[an independent-particle absorption spectrum (r2SCAN+rVV10, shifted to HSE06's gap)] Ca1 I2 Li2 Te1 (R3m): Δn(589 nm) = 0.018, refractive index at a wavelength of 589 nm = 2.10, calculated energy of the absorption threshold above the fundamental gap = 0.75 eV
[r2SCAN, harmonic] YThSbTe (P4/mmm): r2SCAN-calculated lowest optical vibrational frequency at Γ (minus sign for imaginary modes) = 42 cm⁻¹, r2SCAN maximum zone-center phonon frequency without the nonanalytic correction = 165 cm⁻¹, minimum r2SCAN phonon frequency at cell-doubling zone-boundary points (negative if imaginary) = 28 cm⁻¹, frequency of the most unstable phonon mode from r2SCAN (negative, or 0 if all modes are stable) = 0 cm⁻¹, ω_max (r2SCAN) = 165 cm⁻¹, first moment of the normalized r2SCAN phonon density of states = 105 cm⁻¹
[r2SCAN meta-GGA] Na1 S2 Y1 (R-3m): volume per atom = 22.7 A^3/atom [measured: volume = 22.49 Å³/atom (302 K, diffraction)]
[DFT (PBEsol)] Co1 P1 Sc1 (Pnma): current spin polarisation (positive for majority spin) = 0.0 %
[optB86b-vdW] Pd2 Rb1 Se3 (P-3m1): density ρ = 5.57 g/cm3, energy relative to competing phases = 20 meV/atom
[r2SCAN meta-GGA] CsTaF6 (R-3): volume per atom = 18.2 A^3/atom
[HSE06+D3] Cs6 O1 Se2 (Fm-3m): net spin moment = 0.00 μB/atom
[r2SCAN meta-GGA] As1 Cd2 K2 Sn1 (P4mm): 300 K resistivity of 8-nm-wide square nanowires calculated with the r²SCAN functional = 26.4 μΩ-cm